Simulation summary

Formula	Space group	Case	Functional	Remark	Result	experiment
H-phase Ti2AlN	-	biaxially strained by +1.2% in the (0001) plane	PBEsol	-	average volume per atom 13 Å³ per atom	-
TaSi2C3	P3m1, trigonal	-	PBEsol	-	lowest optical-branch frequency at the BZ center (negative for an imaginary mode) 83.66 cm-1	-
AlB2-type ZrB2	P6/mmm	-0.8% uniaxial strain along [11-20]	PBEsol	-	ρ(300 K) 5 μΩ·cm	unstrained ZrB2 (AlB2 type, P6/mmm): resistivity = 9.2 μΩ cm (293 K)
YAu2	I4/mmm	on the lattice of ScAu2	r2SCAN	-	mean density of states in a window of roughly ±0.2 eV centred on E_F 0.310 states/eV per atom; average band velocity magnitude at E_F 7.188 10⁵ m/s	-
TiWAlC	P63mc, hexagonal	-	PBEsol	-	bulk modulus K 188 GPa	-
D022 NbAl3	-	-	PBEsol	-	ρλ along the c-axis 61.07 10⁻¹⁶ Ω m²	-
fcc Cu	-	-	PBEsol	-	average volume per atom 11 Å³ per atom	volume = 11.50 Å³/atom (diffraction)
anatase TiO2	I41/amd	-	r2SCAN	-	hole conductivity effective mass (directional harmonic mean) 1.465 m0	hole mass = 0.8 m_e (anatase)
hexagonal close-packed Os	-	+0.75% shear deformation between [0001] and [1-100]	PET-OMAD-S (machine-learned potential)	-	E_strain 0.527 meV per atom; shear stress component 1.603 GPa	-
W5Mo3	R32	-	EAM (force field)	without LO-TO splitting	highest optical phonon frequency at Γ 316 cm-1	-
B19 MoIr	-	-	r2SCAN	-	mean density of states in a window of roughly ±0.2 eV centred on E_F 0.654 states/eV per atom; average band velocity magnitude at E_F 5.912 10⁵ m/s; isotropically averaged Drude plasma energy 6.990 eV; bulk resistivity × MFP, directional mean 6.790 10⁻¹⁶ Ω m²	-
B3 BeTe	-	biaxially strained by -1.6% in the (001) plane	GFN1-xTB (tight binding)	-	E_strain 5.349 meV per atom; avg. in-plane stress (+ = tension) -2.551 GPa	-
Hf2TiC3	P-3m1, trigonal	-	r2SCAN	-	E_form -1.1 eV per atom	-
ordered Zr0.75Ti0.25C	Pm-3m, cubic	-	PET-OMAD-S (machine-learned potential)	-	bulk modulus K 216 GPa	-
tetragonal PbTiO3	P4mm	+1.6% biaxial strain in the (001) plane	PBEsol on HSE06 bands+SOC	-	directionally averaged hole mobility at 300 K 83.95 cm2/V·s; mean in-plane hole mobility at 300 K (plane of strain) 104.1 cm2/V·s; μ_p normal to the strained plane at 300 K 43.73 cm2/V·s	-
La2O2Se	P-3m1	+2.25% uniaxial strain along [0001], other dimensions held	PBEsol	-	hole conductivity effective mass (directional harmonic mean) 0.900 m0; E_strain 4.918 meV per atom; uniaxial stress (+ tensile, − compressive) 3.596 GPa	-